First-principles data

crystal  space group  measured  functional  remark  computed band gap [eV]
Mn2CoGa  P4mm  Mn2CoGa (F-43m): band gap 0 eV (metallic, no gap)  HSE06 hybrid DFT  doubtful: it relaxed to a cell whose proportions differ from the given one's by over 8%  0.00